MACE-MPA-0 (machine-learned potential) gives Ce2 Li2 O2 S1 Te1 (Imma, orthorhombic) (remark: without LO-TO splitting) a highest phonon wavenumber at q = 0 (without LO–TO splitting) of 437 cm⁻¹. DFT (PBEsol) predicts that ordered Cd$_{0.6}$Hg$_{0.4}$Se$_{0.8}$Te$_{0.2}$ (R3m, rhombohedral) (remark: without LO-TO splitting) has a highest phonon wavenumber at q = 0 (without LO–TO splitting) of 191 cm⁻¹. DFT (PBEsol) gives F6 Ga2 Mo1 Na1 (Fm$\bar{3}$m, cubic) (remark: without LO-TO splitting) a highest phonon wavenumber at q = 0 (without LO–TO splitting) of 553 cm⁻¹. hybrid DFT (HSE06) predicts that Mo1 Ta1 (Pm$\bar{3}$m, cubic) (remark: without LO-TO splitting) has a highest phonon wavenumber at q = 0 (without LO–TO splitting) of 229 cm⁻¹. DFT (PBEsol) gives MgPdO3 (P63/mmc) (remark: without LO-TO splitting) a highest phonon wavenumber at q = 0 (without LO–TO splitting) of 774 cm⁻¹. SG4 gives Hg2 Mg1 S1 Te2 (P3m1, trigonal) (remark: without LO-TO splitting) a highest phonon wavenumber at q = 0 (without LO–TO splitting) of 246 cm⁻¹. SevenNet-l3i5 (machine-learned potential) predicts that Mg1 Pd4 Sn2 Sr1 (R$\bar{3}$m, rhombohedral) (remark: without LO-TO splitting) has a highest phonon wavenumber at q = 0 (without LO–TO splitting) of 312 cm⁻¹. SevenNet-l3i5 (machine-learned potential) predicts that Ag4 Au3 In2 (C2/m, monoclinic) (remark: without LO-TO splitting) has a highest phonon wavenumber at q = 0 (without LO–TO splitting) of 126 cm⁻¹. HISS predicts that Ga2 La1 (P6/mmm, hexagonal) (+2% uniaxial strain along [1-100]) (remark: without LO-TO splitting) has a highest phonon wavenumber at q = 0 (without LO–TO splitting) of 252 cm⁻¹. DFT (PBEsol) predicts that Hf1 La1 O6 P1 (P312, trigonal) (remark: without LO-TO splitting) has a highest phonon wavenumber at q = 0 (without LO–TO splitting) of 733 cm⁻¹. SevenNet-l3i5 (machine-learned potential) predicts that Al4NbC5 (I4/m) (remark: without LO-TO splitting) has a highest phonon wavenumber at q = 0 (without LO–TO splitting) of 741 cm⁻¹. DFT (PBEsol) predicts that Be1 Hg3 Se2 Te2 (Cmm2, orthorhombic) (remark: without LO-TO splitting) has a highest phonon wavenumber at q = 0 (without LO–TO splitting) of 456 cm⁻¹. DFT (PBEsol) gives As1 Br2 Pb4 Sb1 (I$\bar{4}$m2, tetragonal) (remark: without LO-TO splitting) a highest phonon wavenumber at q = 0 (without LO–TO splitting) of 172 cm⁻¹. PET-MAD-S 1.6 (machine-learned potential) predicts that Al5P2As3 (I-4m2) (remark: without LO-TO splitting) has a highest phonon wavenumber at q = 0 (without LO–TO splitting) of 454 cm⁻¹. MACE-MPA-0 (machine-learned potential) predicts that Cd1 Pb4 S5 (I4/mmm, tetragonal) (remark: without LO-TO splitting) has a highest phonon wavenumber at q = 0 (without LO–TO splitting) of 293 cm⁻¹. optB86b-vdW predicts that Al1 Ir1 Li1 Nb1 (F$\bar{4}$3m, cubic) (remark: without LO-TO splitting) has a highest phonon wavenumber at q = 0 (without LO–TO splitting) of 448 cm⁻¹. DFT (PBEsol) gives S1 Zn1 (P3m1, trigonal) (remark: without LO-TO splitting) a highest phonon wavenumber at q = 0 (without LO–TO splitting) of 339 cm⁻¹. Experiment gives S1 Zn1 (F-43m) a highest zone-centre phonon of 277 cm⁻¹ (Raman scattering at room temperature). PET-OMat-S (machine-learned potential) gives Nb2Rh3 (I4/mmm) (remark: without LO-TO splitting) a highest phonon wavenumber at q = 0 (without LO–TO splitting) of 229 cm⁻¹. SevenNet-0 (machine-learned potential) gives Ge1 La1 N2 O2 Y1 (P3m1, trigonal) (remark: without LO-TO splitting) a highest phonon wavenumber at q = 0 (without LO–TO splitting) of 885 cm⁻¹. DFT (PBEsol) predicts that Ag1 Au3 Sn1 (C2/c, monoclinic) (remark: without LO-TO splitting) has a highest phonon wavenumber at q = 0 (without LO–TO splitting) of 145 cm⁻¹. DFT (r2SCAN) predicts that Ir2 Ni1 Sn1 (P4/mmm, tetragonal) (remark: without LO-TO splitting) has a highest phonon wavenumber at q = 0 (without LO–TO splitting) of 221 cm⁻¹. rVV10 gives C$_{10}$H$_{10}$Cl$_{4}$N$_{2}$Pt (C2/m, monoclinic) (remark: without LO-TO splitting) a highest phonon wavenumber at q = 0 (without LO–TO splitting) of 3151 cm⁻¹. DFT (PBEsol) gives Al1 C1 Co2 Ru1 (P4/mmm, tetragonal) (remark: without LO-TO splitting) a highest phonon wavenumber at q = 0 (without LO–TO splitting) of 673 cm⁻¹. MACE-MPA-0 (machine-learned potential) predicts that Ni1 Ru1 Zr2 (Pmc2$_{1}$, orthorhombic) (remark: without LO-TO splitting) has a highest phonon wavenumber at q = 0 (without LO–TO splitting) of 169 cm⁻¹. HSE06+D3(BJ) predicts that C$_{4}$H$_{9}$Cl$_{2}$F$_{3}$O$_{3}$PTeSb (P2$_{1}$/c, monoclinic) (remark: without LO-TO splitting) has a highest phonon wavenumber at q = 0 (without LO–TO splitting) of 3209 cm⁻¹. DFT (PBEsol) predicts that Ce2Ir3PdSi4 (P-4m2) (remark: without LO-TO splitting) has a highest phonon wavenumber at q = 0 (without LO–TO splitting) of 407 cm⁻¹. PET-OMat-S (machine-learned potential) gives N4 Pd1 Pt1 Y4 (Cmmm, orthorhombic) (remark: without LO-TO splitting) a highest phonon wavenumber at q = 0 (without LO–TO splitting) of 608 cm⁻¹. PET-OMat-S (machine-learned potential) predicts that Au2 In1 Sc3 (P4/mmm, tetragonal) (remark: without LO-TO splitting) has a highest phonon wavenumber at q = 0 (without LO–TO splitting) of 222 cm⁻¹. PET-MAD-S 1.6 (machine-learned potential) predicts that Bi1 K2 Na1 (P6$_{3}$/mmc, hexagonal) (remark: without LO-TO splitting) has a highest phonon wavenumber at q = 0 (without LO–TO splitting) of 147 cm⁻¹. PET-OMat-S (machine-learned potential) gives Bi3 Ga4 N1 (Pm$\bar{3}$m, cubic) (remark: without LO-TO splitting) a highest phonon wavenumber at q = 0 (without LO–TO splitting) of 158 cm⁻¹. MACE-MPA-0 (machine-learned potential) gives Ba2 Ca4 O8 Ti1 (I4/mmm, tetragonal) (remark: without LO-TO splitting) a highest phonon wavenumber at q = 0 (without LO–TO splitting) of 559 cm⁻¹. DFT (LDA) gives Ag1 Al1 Ti1 (P6$_{3}$/mmc, hexagonal) (remark: without LO-TO splitting) a highest phonon wavenumber at q = 0 (without LO–TO splitting) of 329 cm⁻¹.